HfZrPtS6 (space group Cm) / rVV10 (remark: without LO-TO splitting) / maximum zone-center phonon frequency (no LO-TO splitting) 344 1/cm
Li₂SnGeSe₄ (space group I4̄2m, No. 121) / DFT-PBEsol (remark: without LO-TO splitting) / maximum zone-center phonon frequency (no LO-TO splitting) 381 1/cm
Sc2CuGa3 (space group P3m1) / DFT-PBEsol (remark: without LO-TO splitting) / maximum zone-center phonon frequency (no LO-TO splitting) 266 1/cm
CO₂ (space group P4₂/mnm, No. 136) / HSE06+D3 (remark: without LO-TO splitting) / maximum zone-center phonon frequency (no LO-TO splitting) 2431 1/cm; vs experiment: CO2 (alpha-CO2 (cubic), Pa-3): highest zone-centre phonon 2344 cm⁻¹ (film, 65 K, infrared transmission spectroscopy)
Sn₂HgBi₂ (space group I4/mmm, No. 139) / DFT-PBEsol (remark: without LO-TO splitting) / maximum zone-center phonon frequency (no LO-TO splitting) 130 1/cm
SrPd₂O₆ (space group P3̄1m, No. 162) / PET-OMat-S (machine-learned potential) (remark: without LO-TO splitting) / maximum zone-center phonon frequency (no LO-TO splitting) 586 1/cm
Au₂InGaS₄ (space group I4̄2m, No. 121) / DFT-PBEsol (remark: without LO-TO splitting) / maximum zone-center phonon frequency (no LO-TO splitting) 337 1/cm
PuB₁₂ (space group Fm3̄m, No. 225) / PBEsol+D3(BJ)-ATM (remark: without LO-TO splitting) / maximum zone-center phonon frequency (no LO-TO splitting) 1079 1/cm
Sc₈Ge₄TeSe₃ (space group R3̄m, No. 166) / PET-OMat-S (machine-learned potential) (remark: without LO-TO splitting) / maximum zone-center phonon frequency (no LO-TO splitting) 270 1/cm
WPd₁₂ (space group Im3̄, No. 204) / EAM (force field) (remark: without LO-TO splitting) / maximum zone-center phonon frequency (no LO-TO splitting) 207 1/cm
K₅PtAuO₂ (space group P4/mmm, No. 123) / MACE-MPA-0 (machine-learned potential) (remark: without LO-TO splitting) / maximum zone-center phonon frequency (no LO-TO splitting) 432 1/cm
ErAuAg4 (space group F-43m) / PET-OMat-S (machine-learned potential) (remark: not the ground state; without LO-TO splitting) / maximum zone-center phonon frequency (no LO-TO splitting) 252 1/cm
Au₅GaP (space group P4/mmm, No. 123) / MACE-MPA-0 (machine-learned potential) (remark: without LO-TO splitting) / maximum zone-center phonon frequency (no LO-TO splitting) 156 1/cm
WTi₃O₈ (space group Immm, No. 71) / MACE-MPA-0 (machine-learned potential) (remark: without LO-TO splitting) / maximum zone-center phonon frequency (no LO-TO splitting) 688 1/cm
LiTiRhGe (space group F4̄3m, No. 216) / DFT-HSE06 (remark: without LO-TO splitting) / maximum zone-center phonon frequency (no LO-TO splitting) 447 1/cm
Sn₃Hg₃S₂Te₄ (space group Pm, No. 6) / MACE-MPA-0 (machine-learned potential) (remark: without LO-TO splitting) / maximum zone-center phonon frequency (no LO-TO splitting) 199 1/cm